First-principles data

| compound | symmetry | method | remark | result | experiment |
|---|---|---|---|---|---|
| Co$_{3}$Al$_{2}$Si$_{3}$O$_{12}$ garnet | - | DFT-LDA | - | isotropic shear modulus 92.3 GPa; isotropic Young's modulus 239 GPa; isotropic Poisson's ratio 0.297; elastic constant C11 324 GPa; elastic constant C12 134 GPa; elastic constant C13 134 GPa | - |
| mullite-type BiMn$_{2}$O$_{5}$ | - | RPBE | - | isotropic shear modulus 61.3 GPa; isotropic Young's modulus 155 GPa; isotropic Poisson's ratio 0.264; elastic constant C11 122 GPa; elastic constant C12 83.3 GPa; elastic constant C13 54.1 GPa | - |
| molybdenum borocarbide | Cmcm, no. 63 | LAK | - | isotropic shear modulus 187 GPa; isotropic Young's modulus 469 GPa; isotropic Poisson's ratio 0.253; elastic constant C11 537 GPa; elastic constant C12 201 GPa; elastic constant C13 200 GPa | Young's modulus = 460 GPa (orthorhombic) |
| manganese aluminate spinel | Fd$\bar{3}$m, no. 227 | PBE+D3 | D3 may have made this false | isotropic shear modulus 74.6 GPa; isotropic Young's modulus 197 GPa; isotropic Poisson's ratio 0.324; elastic constant C11 262 GPa; elastic constant C12 150 GPa; elastic constant C13 150 GPa | shear modulus = 88.7 GPa (single crystal, Brillouin scattering), C11 = 271.3 GPa (single crystal, Brillouin scattering), C12 = 164.8 GPa (single crystal, Brillouin scattering) |
| Zr$_{3}$Al | Pm$\bar{3}$m, no. 221 | r2SCANh | - | isotropic shear modulus 63.2 GPa; isotropic Young's modulus 158 GPa; isotropic Poisson's ratio 0.247; elastic constant C11 163 GPa; elastic constant C12 74.6 GPa; elastic constant C13 74.6 GPa | Young's modulus = 135 GPa (L1_2) |
| monoclinic copper germanium sulfide | - | optB86b-vdW | - | isotropic shear modulus 32.6 GPa; isotropic Young's modulus 85.7 GPa; isotropic Poisson's ratio 0.316; elastic constant C11 134 GPa; elastic constant C12 54.5 GPa; elastic constant C13 46.9 GPa | - |
| rutile MnF2 | P42/mnm | rev-vdW-DF2 | - | isotropic shear modulus 26.9 GPa; isotropic Young's modulus 73.4 GPa; isotropic Poisson's ratio 0.364; elastic constant C11 102 GPa; elastic constant C12 82.8 GPa; elastic constant C13 73.6 GPa | shear modulus = 29.99 GPa (rutile, 293 K, Hill average of single-crystal constants, pulse ultrasonic), Poisson's ratio = 0.343 (rutile, 298 K, Hill average from single-crystal elastic constants, resonance), C11 = 105 GPa (single crystal, 200 K, ultrasonic velocity), C12 = 78 GPa (rutile, single crystal, resonance frequency), C13 = 72.6 GPa (single crystal, 200 K, ultrasonic velocity) |
| ScF3 | Pm-3m | rVV10 | - | isotropic shear modulus 41.5 GPa; isotropic Young's modulus 108 GPa; isotropic Poisson's ratio 0.305; elastic constant C11 242 GPa; elastic constant C12 17.6 GPa; elastic constant C13 17.6 GPa | - |
| hcp technetium | - | optB88-vdW | - | isotropic shear modulus 136 GPa; isotropic Young's modulus 354 GPa; isotropic Poisson's ratio 0.303; elastic constant C11 484 GPa; elastic constant C12 225 GPa; elastic constant C13 182 GPa | shear modulus = 124 GPa (hcp, polycrystal, 78 K), Young's modulus = 318 GPa (hcp, polycrystal, 298 K), Poisson's ratio = 0.31 (hcp) |
| hcp titanium | - | revPBE+D3 | - | isotropic shear modulus 52.0 GPa; isotropic Young's modulus 137 GPa; isotropic Poisson's ratio 0.316; elastic constant C11 196 GPa; elastic constant C12 90.3 GPa; elastic constant C13 82.7 GPa | shear modulus = 43.8 GPa (293 K), Young's modulus = 117 GPa (hcp), Poisson's ratio = 0.321 (293 K), C11 = 162.4 GPa (single crystal), C12 = 92 GPa (hcp, single crystal, 298 K), C13 = 69 GPa (hcp, single crystal, 298 K) |
| Ni$_{3}$Sn$_{4}$ | C2/m, no. 12 | HSE06 hybrid DFT | - | isotropic shear modulus 55.0 GPa; isotropic Young's modulus 142 GPa; isotropic Poisson's ratio 0.293; elastic constant C11 204 GPa; elastic constant C12 79.0 GPa; elastic constant C13 66.7 GPa | shear modulus = 50 GPa (293 K, from Young's modulus and Poisson's ratio measured in compression), Young's modulus = 133.3 GPa (293 K, static compression test), Poisson's ratio = 0.33 (298 K) |
| wurtzite cadmium selenide | P6$_{3}$mc, no. 186 | r2SCANh | - | isotropic shear modulus 15.3 GPa; isotropic Young's modulus 41.9 GPa; isotropic Poisson's ratio 0.367; elastic constant C11 74.1 GPa; elastic constant C12 44.9 GPa; elastic constant C13 38.0 GPa | shear modulus = 15.3 GPa, Young's modulus = 50 GPa, Poisson's ratio = 0.37, C11 = 74.6 GPa, C12 = 45.2 GPa (hexagonal, single crystal, constant electric field), C13 = 39.3 GPa (hexagonal, point group 6mm, single crystal) |
| β-AgI | P63mc | optB86b-vdW | - | isotropic shear modulus 4.47 GPa; isotropic Young's modulus 12.8 GPa; isotropic Poisson's ratio 0.430; elastic constant C11 36.2 GPa; elastic constant C12 27.9 GPa; elastic constant C13 25.9 GPa | shear modulus = 4.4 GPa (β), Young's modulus = 12 GPa (β), Poisson's ratio = 0.4 (β), C11 = 29.3 GPa (295 K), C12 = 21.3 GPa (wurtzite, 298 K), C13 = 19.6 GPa (β, single crystal, 298 K, constant electric field) |
| Ba | Im-3m | PBE0 | - | isotropic shear modulus 5.14 GPa; isotropic Young's modulus 12.9 GPa; isotropic Poisson's ratio 0.256; elastic constant C11 11.0 GPa; elastic constant C12 7.7 GPa; elastic constant C13 7.7 GPa | shear modulus = 4.86 GPa (A2, 298 K), Young's modulus = 12.7 GPa (bcc), Poisson's ratio = 0.28 (A2, 298 K), C11 = 12.6 GPa (single crystal), C12 = 8 GPa (single crystal) |
| orthorhombic indium vanadate | - | B3LYP | - | isotropic shear modulus 45.0 GPa; isotropic Young's modulus 115 GPa; isotropic Poisson's ratio 0.278; elastic constant C11 209 GPa; elastic constant C12 68.8 GPa; elastic constant C13 70.5 GPa | - |
| CaZn$_{2}$ | Imma, no. 74 | RPBE | - | isotropic shear modulus 21.5 GPa; isotropic Young's modulus 54.4 GPa; isotropic Poisson's ratio 0.264; elastic constant C11 86.9 GPa; elastic constant C12 12.2 GPa; elastic constant C13 30.0 GPa | - |
| A15 trimolybdenum silicide | Pm$\bar{3}$n, no. 223 | r2SCAN+D3 | - | isotropic shear modulus 146 GPa; isotropic Young's modulus 372 GPa; isotropic Poisson's ratio 0.274; elastic constant C11 518 GPa; elastic constant C12 152 GPa; elastic constant C13 152 GPa | Young's modulus = 304.11 GPa, C11 = 505 GPa (single crystal, nanoindentation) |
| samarium scandate | Pnma, no. 62 | B3LYP | - | isotropic shear modulus 86.9 GPa; isotropic Young's modulus 222 GPa; isotropic Poisson's ratio 0.279; elastic constant C11 307 GPa; elastic constant C12 116 GPa; elastic constant C13 120 GPa | - |
| CuSe$_{3}$Br | Pmna, no. 53 | r2SCAN+D3 | - | isotropic shear modulus 13.2 GPa; isotropic Young's modulus 33.4 GPa; isotropic Poisson's ratio 0.270; elastic constant C11 79.6 GPa; elastic constant C12 12.9 GPa; elastic constant C13 24.1 GPa | - |
| body-centered cubic vanadium | - | optB86b-vdW | - | isotropic shear modulus 28.5 GPa; isotropic Young's modulus 81.5 GPa; isotropic Poisson's ratio 0.429; elastic constant C11 276 GPa; elastic constant C12 148 GPa; elastic constant C13 148 GPa | shear modulus = 46.7 GPa (A2), Young's modulus = 128 GPa (bcc, 298 K), Poisson's ratio = 0.36 (bcc), C11 = 228.7 GPa (bcc, 298 K), C12 = 119 GPa (cubic, single crystal, 293 K) |
| fluorite uranium dioxide | - | r2SCAN meta-GGA | - | isotropic shear modulus 86.6 GPa; isotropic Young's modulus 227 GPa; isotropic Poisson's ratio 0.311; elastic constant C11 371 GPa; elastic constant C12 114 GPa; elastic constant C13 114 GPa | shear modulus = 87 GPa (cubic, 293 K, polycrystal average from single-crystal data), Young's modulus = 219 GPa (fluorite, ceramic, 300 K, corrected to full density, sound speeds), Poisson's ratio = 0.316 (single crystal, 298 K, Voigt-Reuss-Hill average of ultrasonic single-crystal constants), C11 = 396 GPa (cubic, single crystal, 298 K), C12 = 121 GPa (single crystal, 300 K) |
| Hf2SnC MAX phase | P63/mmc | r2SCAN meta-GGA | - | isotropic shear modulus 93.5 GPa; isotropic Young's modulus 232 GPa; isotropic Poisson's ratio 0.238; elastic constant C11 259 GPa; elastic constant C12 66.2 GPa; elastic constant C13 104 GPa | Young's modulus = 237 GPa (211 MAX phase) |
| FeCr2O4 | Fd-3m | r2SCAN+rVV10 | - | isotropic shear modulus 62.7 GPa; isotropic Young's modulus 170 GPa; isotropic Poisson's ratio 0.358; elastic constant C11 259 GPa; elastic constant C12 170 GPa; elastic constant C13 170 GPa | shear modulus = 104.9 GPa (chromite, spinel, single crystal, 298 K), C11 = 322.5 GPa (chromite, single crystal, 298 K), C12 = 143.7 GPa (chromite, single crystal, 298 K) |
| zirconium tungstate | P2$_{1}$3, no. 198 | RPBE | - | isotropic shear modulus 30.4 GPa; isotropic Young's modulus 80.3 GPa; isotropic Poisson's ratio 0.321; elastic constant C11 121 GPa; elastic constant C12 52.0 GPa; elastic constant C13 52.0 GPa | C11 = 127.6 GPa (alpha, cubic, single crystal, 300 K, pulse-echo ultrasound), C12 = 75.5 GPa (0 K, resonant ultrasound) |
| ammonium chloride phase III | - | BLYP | - | isotropic shear modulus 9.18 GPa; isotropic Young's modulus 23.8 GPa; isotropic Poisson's ratio 0.295; elastic constant C11 39.9 GPa; elastic constant C12 9.0 GPa; elastic constant C13 9.0 GPa | - |
| wurtzite beryllium oxide | - | revPBE+D3 | - | isotropic shear modulus 159 GPa; isotropic Young's modulus 384 GPa; isotropic Poisson's ratio 0.207; elastic constant C11 446 GPa; elastic constant C12 125 GPa; elastic constant C13 84.5 GPa | shear modulus = 165.33 GPa (wurtzite, 298 K, Hill average from single-crystal constants, ultrasonic pulse), Young's modulus = 310 GPa (ceramic), Poisson's ratio = 0.201 (isotropic average of measured elastic constants), C11 = 460.6 GPa (single crystal, 300 K), C12 = 126.5 GPa (wurtzite, 298 K, ultrasonic), C13 = 82 GPa (from X-ray data) |
| Mn$_{7}$SiO$_{12}$ | I4$_{1}$/acd, no. 142 | DFT-LDA | - | isotropic shear modulus 73.1 GPa; isotropic Young's modulus 195 GPa; isotropic Poisson's ratio 0.330; elastic constant C11 266 GPa; elastic constant C12 145 GPa; elastic constant C13 149 GPa | - |
| α-Zr | P63/mmc | optB86b-vdW | - | isotropic shear modulus 33.0 GPa; isotropic Young's modulus 89.0 GPa; isotropic Poisson's ratio 0.349; elastic constant C11 148 GPa; elastic constant C12 68.4 GPa; elastic constant C13 70.9 GPa | shear modulus = 34.8 GPa, Young's modulus = 92 GPa (polycrystal, 298 K, iodide crystal-bar Zr, static), Poisson's ratio = 0.35 (α (hcp), 298 K), C11 = 143.4 GPa (single crystal, ultrasonic), C12 = 73.04 GPa (hcp, single crystal, 298 K), C13 = 65.88 GPa (α (hcp), single crystal, 298 K, adiabatic) |
| CoFe2O4 | Imma | DFT-LDA | - | isotropic shear modulus 65.3 GPa; isotropic Young's modulus 180 GPa; isotropic Poisson's ratio 0.382 | CoFe2O4 (Fd-3m): Poisson's ratio = 0.307 (polycrystal, 95% dense, ultrasonic longitudinal and transverse speeds) |
| powellite (calcium molybdate) | - | HSEsol | - | isotropic shear modulus 40.5 GPa; isotropic Young's modulus 105 GPa; isotropic Poisson's ratio 0.296; elastic constant C11 153 GPa; elastic constant C12 66.2 GPa; elastic constant C13 50.1 GPa | shear modulus = 40 GPa, Young's modulus = 103 GPa, Poisson's ratio = 0.29, C11 = 144.7 GPa (tetragonal, single crystal, 298 K), C12 = 66.4 GPa (tetragonal, single crystal, 298 K), C13 = 46.6 GPa (tetragonal, single crystal, 298 K) |
| zinc-blende CdTe | F-43m | PBE0 | - | isotropic shear modulus 15.3 GPa; isotropic Young's modulus 40.6 GPa; isotropic Poisson's ratio 0.329; elastic constant C11 51.8 GPa; elastic constant C12 33.2 GPa; elastic constant C13 33.2 GPa | shear modulus = 14.2 GPa, Young's modulus = 38.4 GPa, Poisson's ratio = 0.41 (zincblende), C11 = 53.51 GPa (zincblende, 298 K), C12 = 38.3 GPa (cubic, single crystal, 77 K, ultrasonic or resonance frequency) |
| calcite calcium carbonate | - | rev-vdW-DF2 | - | isotropic shear modulus 33.2 GPa; isotropic Young's modulus 87.5 GPa; isotropic Poisson's ratio 0.319; elastic constant C11 157 GPa; elastic constant C12 62.7 GPa; elastic constant C13 58.3 GPa | shear modulus = 32 GPa (calcite), Young's modulus = 84.3 GPa (calcite), Poisson's ratio = 0.314 (calcite, 298 K, Hill average from measured single-crystal stiffnesses, ultrasonic pulse), C11 = 144 GPa (calcite), C12 = 54.2 GPa (calcite, single crystal), C13 = 54.64 GPa (calcite, single crystal, 300 K) |